Relaxed structures from a DFT study of Gd on Ta's site in LiTaO3 (R3c)

They can include metastable forms and reference structures, such as a clean host or a free molecule. Learned potentials proposed many of the starting structures, and made any amorphous part.

A periodic cell (1 Gd, 16 Li, 48 O and 15 Ta atoms, charge -2), relaxed in DD-RSH-CAM with forces of up to 0.17 eV/Å left:
80
Lattice="5.1374 -8.8982 0 -5.1374 -8.8982 0 -5.1374 -2.9661 -9.201" pbc="T T T"
Li -7.67 -7.411 -9.194
Li 0.003 -11.864 -9.104
Ta -5.137 -14.83 -8.478
Ta -7.694 -10.357 -8.489
Ta -2.594 -10.381 -8.487
Ta -5.122 -5.952 -8.489
O -4.198 -19.347 -7.668
O -1.694 -11.755 -7.662
O -4.379 -4.483 -7.668
O -4.129 -16.125 -7.519
O -1.624 -15.067 -7.512
O -6.762 -15.05 -7.521
O -4.516 -13.302 -7.524
O -6.686 -11.665 -7.508
O -4.22 -10.591 -7.521
O -7.066 -8.837 -7.525
O -1.96 -8.846 -7.516
O -4.124 -7.252 -7.517
Li -2.552 -13.372 -6.868
Li -7.689 -13.324 -6.867
Li -5.138 -8.895 -6.915
Li -0.025 -8.896 -6.879
Ta -2.591 -16.308 -6.169
Ta -5.126 -11.888 -6.17
Ta -2.55 -7.397 -6.168
Gd 0.003 -11.863 -6.127
O -3.579 -17.628 -5.224
O -3.268 -14.844 -5.198
O -6.053 -13.2 -5.195
O -3.487 -12.081 -5.224
O -5.72 -10.343 -5.205
O -3.58 -8.679 -5.198
O -6.098 -7.657 -5.201
O -0.949 -7.534 -5.191
O -3.198 -5.87 -5.231
O -1.125 -13.446 -5.145
O -0.8 -10.092 -5.149
O -3.202 -3.146 -5.143
Li -2.611 -10.355 -4.565
Li -7.659 -10.347 -4.566
Li -5.126 -5.984 -4.584
Li 0.002 -5.928 -4.505
Ta -2.526 -13.368 -3.885
Ta -5.138 -8.898 -3.891
Ta -0.038 -8.921 -3.885
Ta -2.57 -4.399 -3.883
O -1.623 -18.037 -2.927
O -4.22 -13.577 -2.932
O 0.931 -13.554 -2.93
O -1.932 -11.815 -2.931
O -4.111 -10.18 -2.924
O 1.007 -10.208 -2.926
O -4.534 -7.362 -2.929
O 0.627 -7.346 -2.93
O -1.541 -5.76 -2.928
O -1.602 -14.656 -2.815
O -1.619 -9.078 -2.821
O -1.91 -2.948 -2.821
Li 0.001 -11.863 -2.248
Li -2.545 -7.372 -2.248
Li 2.522 -7.411 -2.244
Li 0.028 -3.003 -2.248
Ta 0.002 -14.836 -1.579
Ta -2.57 -10.378 -1.578
Ta 2.575 -10.38 -1.577
Ta 0.001 -5.93 -1.631
O -3.58 -11.72 -0.681
O 1.92 -8.826 -0.684
O -3.468 -6.135 -0.68
O -0.995 -16.112 -0.607
O -0.595 -13.297 -0.61
O 1.552 -11.661 -0.604
O -0.945 -10.619 -0.604
O -3.18 -8.87 -0.611
O -1.008 -7.226 -0.641
O 1.626 -6.155 -0.638
O -0.612 -4.406 -0.641
O -0.954 -1.699 -0.605
Li -0.014 -8.87 -0.007
Li 2.561 -4.478 0

A periodic cell (1 Gd, 16 Li, 48 O and 15 Ta atoms, charge +4, net moment 2 μB), relaxed in DD-RSH-CAM with forces of up to 0.20 eV/Å left:
80
Lattice="5.1374 -8.8982 0 -5.1374 -8.8982 0 -5.1374 -2.9661 -9.201" pbc="T T T"
Li -7.606 -16.204 -9.129
Li -5.043 -11.939 -9.111
O -0.627 -12.536 -8.581
Ta -2.646 -10.205 -8.639
Ta -5.207 -6.329 -8.598
Ta -5.112 -14.831 -8.458
Ta -7.47 -10.357 -8.547
O -1.675 -12.037 -7.812
O -4.165 -19.154 -7.563
O -4.028 -16.061 -7.485
O -6.738 -15.11 -7.488
O -4.538 -13.294 -7.487
O -4.09 -10.658 -7.48
O -1.927 -8.894 -7.474
O -7.019 -8.848 -7.473
O -4.111 -7.319 -7.468
O -1.471 -15.002 -7.353
O -6.659 -11.641 -7.442
Li -5.173 -17.575 -6.964
Li -2.713 -13.551 -6.907
Li -5.083 -8.999 -6.792
Li -7.282 -13.4 -6.653
Ta -2.539 -16.35 -6.126
Ta -5.002 -11.886 -6.132
Gd 0.017 -11.804 -6.143
Ta -2.561 -7.414 -6.143
O -3.59 -17.639 -5.209
O -3.122 -14.782 -5.165
O -3.374 -12.135 -5.191
O -5.66 -10.361 -5.168
O -0.908 -7.591 -5.188
O -3.134 -5.859 -5.236
O -6.029 -13.163 -5.145
O -0.819 -10.234 -5.068
O -3.548 -8.691 -5.123
O -6.078 -7.693 -5.109
O -3.245 -3.168 -5.147
O -0.918 -13.534 -5.008
Li -5.122 -14.826 -4.779
Li -7.606 -10.357 -4.727
Li -2.622 -10.412 -4.503
Li -4.994 -6.127 -4.478
Ta -5.11 -8.929 -3.883
Ta -0.13 -8.914 -3.938
Ta -2.561 -4.365 -3.857
Ta -2.604 -13.41 -3.733
O 0.926 -13.592 -2.933
O 0.95 -10.231 -2.917
O 0.7 -7.374 -2.924
O -1.544 -5.805 -2.905
O -1.569 -18.1 -2.821
O -4.256 -13.524 -2.84
O -1.986 -11.85 -2.824
O -4.125 -10.179 -2.789
O -1.626 -9.079 -2.775
O -4.565 -7.421 -2.807
O -1.622 -14.662 -2.742
O -1.904 -2.956 -2.743
Li -5.137 -11.822 -2.649
Li -2.487 -16.389 -2.462
Li -2.652 -7.401 -2.337
Li -0.086 -11.91 -2.2
Ta -0.018 -6.06 -1.787
Ta 2.355 -10.335 -1.688
Ta 0.042 -14.793 -1.54
Ta -2.555 -10.357 -1.498
Li -5.033 -8.696 -1.011
O 1.927 -8.785 -0.708
O -0.574 -13.283 -0.569
O 1.544 -11.656 -0.585
O -0.947 -10.624 -0.553
O -0.889 -7.293 -0.583
O -3.444 -6.175 -0.639
O 1.596 -6.049 -0.568
O -0.764 -4.524 -0.583
O -0.971 -16.093 -0.542
O -3.169 -8.83 -0.519
O -3.672 -11.568 -0.406
O -1.04 -1.647 -0.286
Li 2.4 -13.373 -0.046

A periodic cell (1 Gd, 16 Li, 48 O and 15 Ta atoms, charge +3, net moment 1 μB), relaxed in DD-RSH-CAM with forces of up to 0.25 eV/Å left:
80
Lattice="5.1374 -8.8982 0 -5.1374 -8.8982 0 -5.1374 -2.9661 -9.201" pbc="T T T"
Li -2.672 -16.341 -9.178
Li -5.205 -11.925 -9.165
Ta -2.632 -10.423 -8.559
Ta -5.184 -6.155 -8.602
Ta -5.158 -14.841 -8.507
Ta -7.73 -10.355 -8.433
O -1.69 -11.79 -7.735
O -4.238 -19.409 -7.584
O -6.767 -15.133 -7.55
O -4.115 -7.339 -7.566
O -4.089 -16.061 -7.514
O -1.57 -14.988 -7.458
O -4.609 -13.278 -7.529
O -4.203 -10.595 -7.489
O -1.87 -8.935 -7.502
O -7.118 -8.813 -7.495
O -6.716 -11.633 -7.438
Li -2.704 -13.412 -7.348
O -4.221 -4.74 -7.219
Li -7.379 -13.412 -6.953
Li -5.019 -17.74 -6.887
Li -5.185 -8.906 -6.854
Ta -2.506 -7.607 -6.319
Ta -2.567 -16.257 -6.169
Ta -5.113 -11.834 -6.181
Gd -0.141 -11.772 -6.191
O -4.479 -5.265 -5.947
O -3.288 -5.718 -5.405
O -3.653 -17.486 -5.208
O -3.067 -14.676 -5.186
O -6.181 -13.142 -5.198
O -3.434 -12.105 -5.217
O -5.711 -10.338 -5.184
O -3.596 -8.674 -5.21
O -6.114 -7.684 -5.18
O -1.043 -7.501 -5.158
O -0.815 -10.095 -5.091
O -3.24 -2.931 -5.039
Li -0.071 -5.973 -4.656
Li -2.511 -19.001 -4.552
Li -2.623 -10.345 -4.475
Li -0.161 -15.069 -4.333
Ta -5.122 -8.908 -3.879
Ta -0.056 -8.903 -3.859
Ta -2.824 -13.313 -3.735
Ta -2.442 -4.376 -3.731
O -1.542 -14.531 -3.006
O 0.952 -13.501 -3.024
O -1.963 -11.809 -2.961
O -4.554 -7.322 -2.956
O -1.608 -18.049 -2.898
O -4.096 -10.169 -2.902
O 1.038 -10.177 -2.943
O 0.632 -7.273 -2.93
O -1.589 -5.798 -2.884
O -4.349 -13.465 -2.797
O -1.622 -9.05 -2.77
O -1.852 -2.955 -2.736
Li -2.529 -16.299 -2.385
Li -0.039 -11.827 -2.261
Li -2.641 -7.403 -2.285
Li -5.115 -11.72 -2.216
Ta 0.007 -14.799 -1.599
Ta -0.025 -6.086 -1.564
Ta 2.57 -10.352 -1.548
Ta -2.577 -10.319 -1.546
O -1.069 -16.062 -0.704
O -0.602 -13.27 -0.657
O 1.872 -8.815 -0.668
O -3.516 -6.154 -0.654
O -3.639 -11.661 -0.608
O 1.556 -11.636 -0.588
O -0.965 -10.62 -0.601
O -1.025 -7.286 -0.572
O 1.598 -6.112 -0.609
O -0.714 -4.487 -0.566
O -3.231 -8.875 -0.539
O -0.95 -1.696 -0.534
Li -0.074 -17.688 -0.16
Li -2.564 -13.308 -0.087

A periodic cell (16 Li, 48 O and 16 Ta atoms), relaxed in DD-RSH-CAM with forces of up to 0.14 eV/Å left:
80
Lattice="5.1374 -8.8982 0 -5.1374 -8.8982 0 -5.1374 -2.9661 -9.201" pbc="T T T"
Li -2.562 -16.315 -9.172
Li -5.142 -11.868 -9.176
Li -2.566 -7.426 -9.187
Ta -5.143 -14.835 -8.495
Ta -7.715 -10.381 -8.496
Ta -2.579 -10.388 -8.494
Ta -5.141 -5.941 -8.504
O -4.198 -19.506 -7.536
O -4.127 -16.121 -7.53
O -6.764 -15.065 -7.533
O -1.629 -15.074 -7.545
O -4.53 -13.303 -7.537
O -6.694 -11.668 -7.533
O -1.567 -11.672 -7.528
O -4.203 -10.615 -7.539
O -7.097 -8.851 -7.542
O -1.967 -8.854 -7.545
O -4.125 -7.222 -7.538
O -4.533 -4.408 -7.539
Li -2.581 -13.353 -6.883
Li -5.147 -8.909 -6.908
Li 0.003 -8.899 -6.896
Li -2.575 -4.455 -6.878
Ta -2.567 -16.318 -6.196
Ta -5.142 -11.871 -6.198
Ta -0.002 -11.876 -6.211
Ta -2.574 -7.424 -6.199
O -3.581 -17.606 -5.232
O -3.171 -14.781 -5.247
O -6.157 -13.156 -5.236
O -1.017 -13.151 -5.236
O -3.516 -12.095 -5.231
O -5.75 -10.338 -5.236
O -0.606 -10.339 -5.241
O -3.586 -8.709 -5.231
O -0.948 -7.655 -5.239
O -6.081 -7.647 -5.231
O -3.181 -5.89 -5.24
O -3.516 -3.203 -5.239
Li -7.701 -10.384 -4.601
Li -2.566 -10.386 -4.592
Li -5.136 -5.946 -4.578
Li 0 -5.935 -4.574
Ta -2.575 -13.349 -3.898
Ta -5.142 -8.906 -3.893
Ta -0.006 -8.909 -3.904
Ta -2.574 -4.455 -3.898
O -1.626 -18.034 -2.932
O -1.555 -14.632 -2.932
O -4.198 -13.586 -2.943
O 0.937 -13.581 -2.94
O -1.958 -11.821 -2.94
O -4.125 -10.187 -2.926
O 1.01 -10.192 -2.933
O -1.627 -9.135 -2.937
O -4.534 -7.373 -2.931
O 0.598 -7.37 -2.946
O -1.558 -5.737 -2.936
O -1.966 -2.925 -2.938
Li -0.004 -11.877 -2.313
Li -2.58 -7.426 -2.283
Li 2.571 -7.425 -2.267
Li -0.014 -2.976 -2.287
Ta -0.006 -14.832 -1.599
Ta -2.564 -10.389 -1.598
Ta 2.562 -10.391 -1.599
Ta -0.002 -5.947 -1.604
O -1.022 -16.123 -0.637
O -0.615 -13.302 -0.636
O -3.579 -11.669 -0.631
O 1.553 -11.677 -0.631
O -0.944 -10.608 -0.627
O 1.959 -8.857 -0.64
O -3.176 -8.848 -0.643
O -1.019 -7.221 -0.636
O -3.518 -6.165 -0.633
O 1.622 -6.174 -0.642
O -0.597 -4.402 -0.648
O -0.946 -1.719 -0.639
Li -5.135 -8.903 -0.07

A periodic cell (1 Gd, 16 Li, 48 O and 15 Ta atoms, charge +4, net moment 2 μB), relaxed in HSE06 with forces of up to 0.43 eV/Å left:
80
Lattice="5.1374 -8.8982 0 -5.1374 -8.8982 0 -5.1374 -2.9661 -9.201" pbc="T T T"
Li -7.613 -16.206 -9.126
Li -5.048 -11.926 -9.104
O -0.62 -12.538 -8.577
Ta -2.651 -10.199 -8.632
Ta -5.205 -6.334 -8.598
Ta -5.115 -14.828 -8.455
Ta -7.475 -10.362 -8.544
O -1.679 -12.027 -7.793
O -4.159 -19.169 -7.556
O -4.03 -16.072 -7.486
O -6.752 -15.094 -7.492
O -4.522 -13.287 -7.492
O -4.107 -10.645 -7.48
O -1.909 -8.89 -7.472
O -6.999 -8.839 -7.48
O -4.115 -7.338 -7.467
O -6.669 -11.656 -7.435
O -1.473 -14.985 -7.348
Li -5.161 -17.588 -6.959
Li -2.707 -13.542 -6.903
Li -5.084 -8.997 -6.786
Li -7.306 -13.397 -6.657
Ta -2.534 -16.357 -6.129
Ta -5.008 -11.886 -6.13
Gd 0.011 -11.826 -6.139
Ta -2.561 -7.413 -6.141
O -3.584 -17.66 -5.215
O -3.134 -14.78 -5.168
O -3.366 -12.122 -5.191
O -5.676 -10.358 -5.17
O -0.894 -7.582 -5.193
O -3.154 -5.853 -5.239
O -3.241 -3.161 -5.161
O -6.03 -13.176 -5.144
O -0.826 -10.239 -5.087
O -3.536 -8.71 -5.126
O -6.065 -7.681 -5.116
O -0.936 -13.539 -5.019
Li -5.116 -14.826 -4.771
Li -7.608 -10.358 -4.722
Li -2.618 -10.417 -4.495
Li -4.997 -6.117 -4.48
Ta -5.106 -8.928 -3.879
Ta -0.128 -8.92 -3.944
Ta -2.565 -4.364 -3.858
Ta -2.595 -13.408 -3.737
O 0.907 -13.572 -2.938
O 0.941 -10.25 -2.924
O 0.718 -7.379 -2.933
O -1.553 -5.815 -2.912
O -1.575 -18.088 -2.822
O -4.257 -13.52 -2.843
O -1.969 -11.842 -2.825
O -4.125 -10.193 -2.79
O -1.633 -9.069 -2.781
O -4.547 -7.413 -2.816
O -1.623 -14.675 -2.741
O -1.893 -2.953 -2.745
Li -5.131 -11.829 -2.64
Li -2.492 -16.389 -2.443
Li -2.647 -7.397 -2.331
Li -0.085 -11.906 -2.196
Ta -0.015 -6.063 -1.794
Ta 2.351 -10.336 -1.685
Ta 0.037 -14.792 -1.537
Ta -2.551 -10.357 -1.495
Li -5.037 -8.704 -1.008
O 1.917 -8.783 -0.704
O -0.592 -13.277 -0.572
O 1.556 -11.672 -0.583
O -0.929 -10.603 -0.555
O -0.89 -7.297 -0.589
O -3.441 -6.165 -0.636
O 1.599 -6.031 -0.571
O -0.776 -4.526 -0.589
O -0.972 -16.105 -0.541
O -3.186 -8.833 -0.513
O -3.66 -11.576 -0.397
O -1.027 -1.647 -0.306
Li 2.408 -13.375 -0.035

A periodic cell (1 Gd, 16 Li, 48 O and 15 Ta atoms, charge -1, net moment 1 μB), relaxed in HSE06 with forces of up to 0.11 eV/Å left:
80
Lattice="5.1374 -8.8982 0 -5.1374 -8.8982 0 -5.1374 -2.9661 -9.201" pbc="T T T"
Li -5.139 -11.868 -9.177
Li -0.023 -11.886 -9.165
Li -2.586 -7.452 -9.188
Ta -5.155 -14.842 -8.493
Ta -7.707 -10.37 -8.474
Ta -2.597 -10.38 -8.485
Ta -5.101 -5.942 -8.486
O -1.709 -11.782 -7.653
O -4.362 -4.46 -7.666
O -4.22 -19.306 -7.642
O -4.532 -13.277 -7.556
O -4.112 -16.101 -7.506
O -6.779 -15.047 -7.535
O -1.611 -15.011 -7.503
O -6.709 -11.67 -7.485
O -4.229 -10.581 -7.516
O -7.043 -8.821 -7.537
O -1.933 -8.848 -7.523
O -4.122 -7.265 -7.521
Li -2.655 -13.374 -7.05
Li -5.116 -8.902 -6.911
Li -0.019 -8.842 -6.866
Li -2.554 -4.449 -6.873
Ta -2.545 -16.323 -6.195
Ta -5.116 -11.898 -6.166
Gd 0.009 -11.82 -6.176
Ta -2.545 -7.412 -6.173
O -3.565 -17.588 -5.219
O -3.135 -14.752 -5.222
O -6.046 -13.215 -5.187
O -3.44 -12.096 -5.244
O -5.733 -10.35 -5.204
O -3.565 -8.703 -5.199
O -6.056 -7.662 -5.221
O -0.919 -7.527 -5.213
O -3.187 -5.873 -5.238
O -3.227 -3.136 -5.153
O -0.993 -13.558 -5.072
O -0.792 -10.093 -5.148
Li -2.59 -10.363 -4.575
Li -7.667 -10.365 -4.544
Li -5.006 -6.11 -4.524
Li -0.048 -5.954 -4.51
Ta -5.143 -8.926 -3.892
Ta -0.037 -8.906 -3.88
Ta -2.583 -4.396 -3.894
Ta -2.641 -13.37 -3.791
O 0.88 -13.554 -2.973
O -1.895 -11.811 -2.975
O -4.541 -7.348 -2.952
O 0.635 -7.301 -2.95
O -1.635 -18.03 -2.932
O -4.268 -13.51 -2.9
O -4.106 -10.201 -2.925
O 1.008 -10.204 -2.933
O -1.562 -5.768 -2.915
O -1.667 -14.65 -2.776
O -1.629 -9.048 -2.824
O -1.914 -2.946 -2.832
Li -2.579 -7.367 -2.279
Li 0.004 -11.861 -2.249
Li 2.498 -7.417 -2.228
Li -0.033 -2.974 -2.188
Ta -0.008 -14.851 -1.577
Ta -2.571 -10.365 -1.579
Ta 2.571 -10.376 -1.576
Ta -0.043 -5.959 -1.593
O -3.567 -11.731 -0.69
O 1.903 -8.82 -0.685
O -3.468 -6.134 -0.688
O -0.995 -16.142 -0.615
O -0.606 -13.296 -0.614
O 1.557 -11.676 -0.609
O -0.931 -10.61 -0.625
O -3.2 -8.867 -0.604
O -1.008 -7.264 -0.613
O 1.614 -6.146 -0.628
O -0.637 -4.406 -0.627
O -0.936 -1.692 -0.624
Li -2.537 -4.432 -0.025

A periodic cell (1 Gd, 16 Li, 48 O and 15 Ta atoms, charge +4), relaxed in DD-RSH-CAM with forces of up to 0.16 eV/Å left:
80
Lattice="5.1374 -8.8982 0 -5.1374 -8.8982 0 -5.1374 -2.9661 -9.201" pbc="T T T"
Li -2.695 -16.249 -9.17
Li -7.618 -16.203 -9.1
Li -5.088 -11.919 -9.147
O -0.64 -12.532 -8.624
Ta -2.67 -10.218 -8.634
Ta -5.18 -6.329 -8.59
Ta -5.101 -14.836 -8.45
Ta -7.557 -10.397 -8.384
O -1.681 -12.048 -7.839
O -4.115 -19.231 -7.653
O -3.993 -16.085 -7.509
O -6.724 -15.132 -7.484
O -4.533 -13.314 -7.462
O -4.122 -10.672 -7.486
O -1.927 -8.922 -7.465
O -4.089 -7.33 -7.468
O -6.67 -11.711 -7.383
O -6.946 -8.833 -7.437
O -1.445 -14.988 -7.347
Li -5.103 -17.679 -7.082
Li -2.688 -13.551 -6.933
Li -5.063 -8.988 -6.791
Li -7.288 -13.465 -6.612
Gd 0.083 -11.747 -6.244
Ta -2.507 -16.358 -6.123
Ta -5.049 -11.884 -6.132
Ta -2.531 -7.436 -6.133
O -3.122 -5.862 -5.251
O -3.547 -17.609 -5.164
O -3.119 -14.757 -5.202
O -3.389 -12.09 -5.183
O -5.659 -10.353 -5.154
O -0.893 -7.578 -5.17
O -6.022 -13.178 -5.113
O -0.783 -10.219 -5.116
O -3.538 -8.689 -5.103
O -6.051 -7.664 -5.084
O -3.251 -3.187 -5.116
O -0.927 -13.452 -5.021
Li -5.098 -14.843 -4.734
Li -7.61 -10.364 -4.684
Li -4.981 -6.077 -4.622
Li -2.581 -10.378 -4.51
Ta -0.096 -8.924 -3.962
Ta -5.103 -8.924 -3.855
Ta -2.682 -13.339 -3.812
Ta -2.561 -4.375 -3.839
O 0.912 -13.609 -2.918
O -4.274 -13.54 -2.86
O 0.97 -10.242 -2.926
O 0.663 -7.372 -2.908
O -1.603 -5.827 -2.854
O -1.577 -18.093 -2.827
O -1.685 -14.693 -2.808
O -1.976 -11.87 -2.828
O -4.123 -10.187 -2.78
O -1.606 -9.129 -2.812
O -4.534 -7.426 -2.749
O -1.904 -2.961 -2.735
Li -5.14 -11.837 -2.581
Li -2.577 -16.422 -2.475
Li -2.595 -7.51 -2.352
Li -0.07 -11.878 -2.225
Ta -0.174 -14.766 -1.686
Ta 2.365 -10.336 -1.681
Ta -0.067 -6.085 -1.736
Ta -2.539 -10.355 -1.501
Li -4.958 -8.598 -0.934
O 1.905 -8.783 -0.718
O -1.022 -16.074 -0.583
O -0.591 -13.3 -0.574
O 1.544 -11.654 -0.582
O -3.096 -8.809 -0.571
O -0.974 -7.252 -0.567
O -3.477 -6.058 -0.552
O 1.573 -6.051 -0.555
O -0.76 -4.493 -0.59
O -0.932 -10.638 -0.547
O -3.657 -11.558 -0.388
O -1.044 -1.668 -0.307

A periodic cell (1 Gd, 16 Li, 48 O and 15 Ta atoms, charge -1, net moment 1 μB), relaxed in DD-RSH-CAM with forces of up to 0.21 eV/Å left:
80
Lattice="5.1374 -8.8982 0 -5.1374 -8.8982 0 -5.1374 -2.9661 -9.201" pbc="T T T"
Li -5.141 -11.87 -9.183
Li -0.027 -11.892 -9.182
Li -2.586 -7.454 -9.189
Ta -5.153 -14.84 -8.494
Ta -7.699 -10.362 -8.479
Ta -2.6 -10.384 -8.486
Ta -5.099 -5.943 -8.489
O -4.205 -19.298 -7.651
O -1.713 -11.773 -7.652
O -4.369 -4.465 -7.671
O -4.556 -13.281 -7.551
O -4.104 -16.083 -7.505
O -6.766 -15.064 -7.531
O -1.597 -15.023 -7.5
O -6.709 -11.652 -7.478
O -4.221 -10.595 -7.513
O -1.95 -8.858 -7.515
O -7.054 -8.819 -7.533
O -4.111 -7.251 -7.522
Li -2.664 -13.385 -7.026
Li -7.689 -13.353 -6.887
Li -5.111 -8.903 -6.92
Li -0.019 -8.834 -6.875
Ta -2.544 -16.317 -6.194
Ta -5.119 -11.898 -6.167
Gd 0.019 -11.808 -6.195
Ta -2.546 -7.411 -6.172
O -3.571 -17.57 -5.218
O -3.111 -14.746 -5.227
O -6.05 -13.199 -5.181
O -3.452 -12.111 -5.242
O -5.717 -10.354 -5.198
O -3.571 -8.688 -5.199
O -6.066 -7.671 -5.216
O -0.931 -7.537 -5.207
O -3.17 -5.878 -5.231
O -0.778 -10.093 -5.135
O -3.234 -3.146 -5.134
O -0.974 -13.537 -5.046
Li -2.59 -10.36 -4.587
Li -7.66 -10.371 -4.544
Li -5.003 -6.118 -4.519
Li -0.083 -5.956 -4.498
Ta -5.143 -8.924 -3.894
Ta -0.033 -8.9 -3.878
Ta -2.581 -4.398 -3.885
Ta -2.651 -13.377 -3.787
O 0.896 -13.569 -2.962
O -1.913 -11.821 -2.971
O -4.56 -7.35 -2.951
O -1.62 -18.047 -2.928
O -4.26 -13.523 -2.889
O -4.096 -10.18 -2.923
O 1.019 -10.187 -2.932
O 0.624 -7.3 -2.943
O -1.549 -5.758 -2.912
O -1.66 -14.634 -2.774
O -1.613 -9.062 -2.817
O -1.929 -2.95 -2.821
Li -2.574 -7.367 -2.293
Li 0.006 -11.864 -2.25
Li 2.498 -7.413 -2.228
Li -0.039 -2.979 -2.184
Ta -0.005 -14.851 -1.574
Ta -2.569 -10.362 -1.578
Ta 2.57 -10.373 -1.575
Ta -0.041 -5.96 -1.59
O -3.574 -11.716 -0.69
O 1.917 -8.822 -0.685
O -3.473 -6.148 -0.692
O -1.001 -16.127 -0.61
O -0.589 -13.303 -0.608
O 1.549 -11.659 -0.608
O -0.943 -10.626 -0.621
O -3.178 -8.87 -0.6
O -1.006 -7.249 -0.61
O 1.606 -6.158 -0.625
O -0.623 -4.408 -0.627
O -0.946 -1.704 -0.621
Li -2.529 -4.423 -0.04
